Within GFN1-xTB (tight binding), Ru₃NbO₈ (space group Cmmm, no. 65) is found to have a volume of 10.7 Å³/atom.

SrNa₂SiS₄ (space group P4̄2c, no. 112) was studied in SCAN (remark: doubtful: it includes the strain energy of another functional's geometry), where its energy relative to the I-42m order equals 117.3 meV/atom.

Sn₃HfO₈ (space group Pm, no. 6) was studied in GGA-PBE, where its shortest distance from O to its first shell of neighbours equals 1.928 Å and its longest distance from O to its first shell of neighbours equals 2.157 Å.

Within GGA-PBEsol, Ga₃N₂As (space group P3m1, no. 156) is found to have a volume of 14.6 Å³/atom.

Within GGA-PBEsol, ordered Cd₀.₅Mg₀.₅Se (space group Cm, no. 8) is found to have a density of 4.496 g/cm³, a mean distance to the nearest neighbour of 2.592 Å, a lattice constant a of 7.386 Å, a lattice constant b of 4.267 Å, a lattice constant c of 6.906 Å and a β of the conventional cell of 90.00 °.

WNbO₄ (space group Cmmm, no. 65) (+2.4% (001) biaxial strain) was studied in GGA-PBEsol, where its density of states within about 0.2 eV of the Fermi level equals 0.494 states/eV per atom, its energy relative to the unstrained cell equals 21.72 meV/atom and its mean in-plane stress, positive in tension equals 12.85 GPa.

Within GGA-PBE, GaInNSb (space group Pmm2, no. 25) is found to have a lowest optical phonon at the zone centre (negative if imaginary) of 68.81 cm⁻¹.

Within LAK, HgCu₃NiCo₃ (space group P6̄m2, no. 187) is found to have a magnetic moment of 0.78 μB/atom.

ordered W₀.₅Mo₀.₅Se₂ (space group P6̄m2, no. 187) (+3.6% (0001) biaxial strain) was studied in GFN1-xTB (tight binding), where its lowest optical phonon at the zone centre (negative if imaginary) equals 15.92 cm⁻¹.

BiMn₂I (space group P3m1, no. 156) was studied in GGA-PBE, where its formation energy equals 0.24 eV/atom.

A nanosheet of VW₂S₄Se₂ was studied in GGA-PBEsol, where its formation energy equals -0.81 eV/atom.

L12 Ni₃Pd was studied in GGA-PBEsol, where its density of states within about 0.2 eV of the Fermi level equals 1.638 states/eV per atom, its mean Fermi velocity equals 2.604 10⁵ m/s, its spin polarisation near the Fermi level equals -76.92 %, its shear modulus (Hill average) equals 95.75 GPa, its Young's modulus (Hill average) equals 250.3 GPa and its elastic constant C11 equals 298.6 GPa.

Within PET-OMat-S (machine-learned potential), InBP2 (space group P-4m2) is found to have a shear modulus (Hill average) of 47.35 GPa, a Young's modulus (Hill average) of 121.4 GPa, an elastic constant C11 of 152.8 GPa, an elastic constant C12 of 48.79 GPa, an elastic constant C13 of 65.85 GPa and an elastic constant C33 of 173.3 GPa.

Within EAM (force field), NiPtCoFe (space group Pmmm, no. 47) (+0.8% [001] uniaxial strain) is found to have an energy relative to the unstrained cell of 0.174 meV/atom and a uniaxial stress, positive in tension of 0.603 GPa.

Within r²SCAN, IrTe2 (space group Pa-3) is found to have a density of states within about 0.4 eV of the Fermi level of 0.654 states/eV per atom.

Within r2SCAN+rVV10, Al₆P₃AsSb₂ (space group Pm, no. 6) (remark: doubtful: it includes the strain energy of another functional's geometry) is found to have a formation energy of -0.48 eV/atom.

Within GGA-PBEsol, HfCoIr2Si4 (space group Pm) (+1.5% biaxial strain in the (001) plane) is found to have a volume of 14.4 Å³/atom.

Cr₃P (space group I4̄, no. 82) was studied in r²SCAN (remark: doubtful: the average over energy may be far from the value at the Fermi level itself, and can even change the other way), where its density of states within about 0.4 eV of the Fermi level equals 0.944 states/eV per atom.

Ti₂ZrBa₃O₉ (space group P4mm, no. 99) (+1% (001) biaxial strain) was studied in rigid-ion Morse (force field) (remark: doubtful), where its energy relative to the unstrained cell equals 2.417 meV/atom and its mean in-plane stress, positive in tension equals 2.801 GPa.

Within SCAN, Pd₃Co₃Sb₂ (space group P4mm, no. 99) is found to have a density of states within about 0.2 eV of the Fermi level of 0.588 states/eV per atom, a spin polarisation near the Fermi level of -15.52 % and a largest spin moment on one atom of 1.839 μB.

InKF₄ (space group I4̄m2, no. 119) was studied in r²SCAN (remark: doubtful: it includes the strain energy of another functional's geometry), where its formation energy equals -2.73 eV/atom.

Within MACE-MPA-0 (machine-learned potential), SnMnCaO₄ (space group Imma, no. 74) (+3% axial strain along [100] at fixed cross-section) is found to have an energy relative to the unstrained cell of 7.394 meV/atom and a uniaxial stress, positive in tension of 5.476 GPa.

WHfO₄ (space group Pc, no. 7) was studied in GGA-PBE, where its volume equals 11.0 Å³/atom.

CrSe₂ (space group P3̄m1, no. 164) ((0001) plane strained biaxially by +3%, remaining dimensions unchanged) was studied in vdW-DF-cx, where its computed band gap equals 0.00 eV. Experiment gives CrSe2 (1H (trigonal prismatic) monolayer, P63/mmc) a band gap of 0.75 eV (monolayer, film, nanostructure, scanning tunneling spectroscopy).